According to WC, the (110) surface plane of NiCo₄Fe₅ in P4/mmm, no. 123 (film thickness 5.9 Å) has a largest spin moment on one atom of 3.024 μB.

According to HSE06@PBE, a two-dimensional (2D) nanosheet of As₂Se₃ in P2₁/c, no. 14 (3 monolayers) has an ionization potential of 5.46 eV.

At the PBEsol level, the (100) surface plane of HInO₂ in Pmn2₁, no. 31 (film thickness 9.9 Å) shows a distance between the film's outermost nuclei of 8.557 Å and a shortest distance between two atoms of 1.061 Å.

According to PBEsol, the (001) surface plane of Sn₄Pd in Ccce, no. 68 (film thickness 9.6 Å) (remark: doubtful: the cells may differ in a second way, such as a distortion that only some of them made, so their differences needn't come from the stated change) has a work function of 4.44 eV.

At the PBEsol level, the (110) surface plane of W in Im3̄m, no. 229 (film thickness 11.2 Å) shows a density of states within about 0.2 eV of the Fermi level of 0.704 states/eV per atom.

According to PBE, the (001) surface plane of SrI₂ in Pnma, no. 62 (film thickness 4.3 Å) has a mean distance to the nearest neighbour of 3.192 Å, a distance between the film's outermost nuclei of 5.697 Å and a shortest distance between two atoms of 3.145 Å.

According to WC, ordered Zr₀.₅Ti₀.₅N in P4/mmm, no. 123 (remark: doubtful: it includes the strain energy of another functional's geometry) has an energy of formation of -1.87 eV per atom.

At the LDA level, a two-dimensional (2D) nanosheet of Bi₂Te₃ in R3̄m, no. 166 (2 monolayers) shows a calculated smallest direct gap of 0.526 eV. When bulk Bi2Te3 (R-3m) is measured, the smallest direct gap is 0.18 eV.

At the rVV10 level, a two-dimensional (2D) nanosheet of ZrHfSe₂Te₂ in P2/m, no. 10 (2 monolayers) shows a work function of 5.09 eV.

According to r²SCAN, the neutral point defect V_O (site 8 of 8) in ordered Cd₀.₂₅Zn₀.₇₅O in Cm, no. 8 (32-atom host supercell) has a calculated widest gap near the Fermi level of 0.900 eV and a calculated gap between filled and empty levels of 0.900 eV. Experimentally, Cd0.25Zn0.75O (alloy, P63mc) has a band gap of 2.46 eV (film, near-band-edge luminescence).

At the PBE level, the (112̄0) surface plane of In₂CO in P3m1, no. 156 (film thickness 7.4 Å) shows a surface energy of 0.86 J/m².

At the PBEsol level, GaInSbP in Cm, no. 8 shows a volume of 26.7 Å³ per atom.

According to HSEsol, SnGe₂N₄ in P2₁/m, no. 11 (remark: doubtful: it includes the strain energy of another functional's geometry) has an energy of mixing from Sn3N4 and Ge3N4 in the P63/m structure of 34.38 meV/atom.

According to HSE06, the (100) surface plane of Ga₂InPSb₂ in I4̄m2, no. 119 (film thickness 4.3 Å) has an electron affinity of 3.85 eV.

According to PBEsol, the neutral point defect Al_Rh in Al₃Rh in Pm3̄m, no. 221 (32-atom cell, Rh-rich growth conditions) has a defect formation energy of 2.92 eV.

At the PBE level, the (100) surface plane of Ni₂Rh₃ in C2/m, no. 12 (film thickness 3.8 Å) shows a net moment of 0.67 μB per atom.